Simulation summary

hybrid DFT (HSE06) gives Al4SiC4 in Pnnm a theoretical energy band gap of 2.03 eV. In the lab, Al4SiC4 (hexagonal, P63mc) shows a band gap of 2.4 eV (single crystal, UV-Vis-NIR transmittance).
r²SCAN+rVV10 predicts that Na3As in Fm-3m has a theoretical energy band gap of 0.90 eV.
r²SCAN+U predicts that CaPbFeAlO5 in P212121 has a theoretical energy band gap of 2.36 eV.
hybrid DFT (HSE06) predicts that vacancy-ordered double perovskite Cs2PtI6 has a theoretical energy band gap of 1.33 eV. Experiment gives Cs2PtI6 (Fm-3m) an optical gap of 1.3 eV (powder, UV-vis-NIR with integrating sphere).
an optimally tuned hybrid with spin-orbit coupling predicts that BaCu2SnS4 in P3121 has a theoretical energy band gap of 1.81 eV. As measured, BaCu2SnS4 (P3121) has a band gap of 1.88 eV (UV-vis diffuse reflectance).
hybrid DFT (HSE06) gives orthorhombic In2Mo3O12 a theoretical energy band gap of 5.63 eV.
DFT (r2SCAN) gives PdSe in R-3m a theoretical energy band gap of 0.00 eV. When PdSe (P42/m) is measured, the band gap is 0.2 eV (thermal gap).
DFT (r2SCAN) predicts that Pt2Ti9N8 in R-3m has a theoretical energy band gap of 0.00 eV.
DD-RSH-CAM with spin-orbit coupling gives LaSiTe3 in R-3 a theoretical energy band gap of 1.65 eV.
hybrid DFT (HSE06) predicts that NaBaBe3As3 in P4/nmm has a theoretical energy band gap of 0.68 eV.
hybrid DFT (HSE06) gives KTi3Sn2Sb3 in P6/mmm a theoretical energy band gap of 0.00 eV.
r²SCAN+rVV10 gives KHC2O in P-1 a theoretical energy band gap of 0.00 eV.
hybrid DFT (HSE06) predicts that HgWO4 in Pca21 has a theoretical energy band gap of 3.69 eV.
r²SCAN+rVV10 gives PbLa2Sb2Te3 in P4/nmm a theoretical energy band gap of 0.00 eV.
hybrid DFT (HSE06) gives PtGeSbS4Cl3 in P-1 a theoretical energy band gap of 2.12 eV.
hybrid DFT (HSE06) predicts that GdHfO2N in Pnma has a theoretical energy band gap of 3.44 eV.
r²SCAN+D4 predicts that AlTe2 in P63mc has a theoretical energy band gap of 0.00 eV.
DFT (r2SCAN) predicts that Ba5Ta24SiO66 in P1 has a theoretical energy band gap of 1.67 eV.
GW (G0W0@r²SCAN) predicts that WP8O14 in R-3m (start: r²SCAN) has a theoretical energy band gap of 4.59 eV.
GW (G0W0@r²SCAN) gives ZnPt3O6 in Cmmm (start: r²SCAN) a theoretical energy band gap of 1.18 eV.
hybrid DFT (HSE06) predicts that FeSi7H6 in P-43m has a theoretical energy band gap of 1.59 eV.
G0W0 with spin-orbit coupling predicts that Ba2BeAl2Si3O12 in R3 has a theoretical energy band gap of 7.48 eV.
hybrid DFT (HSE06) gives CsInF3 in Fm-3m a theoretical energy band gap of 3.86 eV.
hybrid DFT (HSE06) gives TlBa2SbO6 in C2/m a theoretical energy band gap of 1.49 eV.
DFT (r2SCAN) predicts that pyrite-type PdSb2 has a theoretical energy band gap of 0.00 eV. When it is measured, the band gap is 0 eV (a metal, no gap).
DFT (r2SCAN) predicts that LaMgGa in P-62m has a theoretical energy band gap of 0.00 eV.
hybrid DFT (HSE06) gives In2Ga3AlAs6 in Pmn21 a theoretical energy band gap of 1.21 eV.
hybrid DFT (HSE06) gives MgCd3S4 in Cmcm a theoretical energy band gap of 2.83 eV.
hybrid DFT (HSE06) gives Cs8Pb7SnO12 in Pm a theoretical energy band gap of 3.13 eV.
DD-r²SCANH with spin-orbit coupling predicts that RbNbSe2 in R3m has a theoretical energy band gap of 1.12 eV.
hybrid DFT (HSE06) gives RaTiN2 in P4/nmm a theoretical energy band gap of 1.50 eV.
DFT (r2SCAN) predicts that ordered Cs0.25Rb0.75BaZrNbO6 in P-43m has a theoretical energy band gap of 2.74 eV.